Calculated properties

formula; symmetry; system; functional; remark; phonon-limited resistivity at 300 K [μΩ cm]; observed
Ca2YCu3; P4/mmm, no. 123; -; r2SCAN; doubtful; 20.0; -
TaWCN; P-6m2, no. 187; -; PBEsol; -; 24.9; -
ScIrPtSn; I-4m2, no. 119; -; r2SCAN; doubtful; 28.3; -
NaCl-type indium phosphide; -; -; PBEsol; doubtful; 25.1; -
Zr2AgAl2; P4/mbm, no. 127; -; PBEsol; -; 49.2; -
Hf2TaCN2; I4/mmm, no. 139; -; r2SCAN; -; 21.2; -
Ta2Nb4C3N3; P3m1, no. 156; -; PBEsol; -; 38.2; -
NbNi2Si2; P4/mbm; -; PBEsol; -; 32.0; -
W2AgRh; Pmm2, no. 25; -; PBEsol; -; 25.2; -
W2TaMo3; Cmm2, no. 35; -; r2SCAN; -; 6.1; -
Sc2Zr2Cu; I4/mmm; on the lattice of Sc2Zr2Ag; PBEsol; -; 97.0; -
Pt2PdGa; P4/mmm, no. 123; -; PBEsol; -; 5.1; -
ZrZnGe2; P4/nmm, no. 129; -; PBEsol; -; 28.9; -
Zr3Zn; Pm-3n, no. 223; -; PBEsol; -; 38.9; -
V2ZnN; R-3m, no. 166; using the Ti2ZnN cell parameters; PBEsol; -; 28.0; -
Ba2Zn; I4/mcm, no. 140; -; PBEsol; -; 85.6; -
CuAl5; P-3m1, no. 164; using the AgAl5 cell parameters; PBEsol; -; 7.9; -
TiGe; Cmcm; -; r2SCAN; -; 40.3; TiGe (Pnma): resistivity = 152.2 μΩ cm (298 K)
Hf2AlB6; P6/mmm, no. 191; -; PBEsol; -; 8.2; -
Ru3RhAl4; Pmmm, no. 47; -; PBEsol; -; 9.4; -
ThCr2Si2-type BaRu2As2; I4/mmm; -; r2SCAN; -; 29.1; resistivity = 170 μΩ cm (polycrystal, 310 K, DC four-probe)
BaCaCuAg; Amm2; on the lattice of BaCaAuAg; PBEsol; -; 25.6; -
LaPd2Al; R-3m, no. 166; -; r2SCAN; -; 16.7; -
Sr2Cu; I4/mmm; -; PBEsol; -; 25.3; -
Mo5Al; Cmmm, no. 65; -; r2SCAN; -; 32.8; -
Ag3CuPd2Sn2; Amm2, no. 38; -; PBEsol; -; 14.6; -
Mg3Pt2ZnGa3; P-62m, no. 189; -; PBEsol; -; 12.2; -
Ca2Cu3Sn; R-3m, no. 166; -; r2SCAN; -; 21.0; -
BaSr3Pd; I4mm, no. 107; -; r2SCAN; doubtful; 54.9; -
RhIr3; Cmmm, no. 65; -; PBEsol; -; 5.1; -
Pd5Al3; Cmmm, no. 65; -; PBEsol; -; 12.3; -
TiNiSi4; P4/mmm; -; PBEsol; -; 15.1; -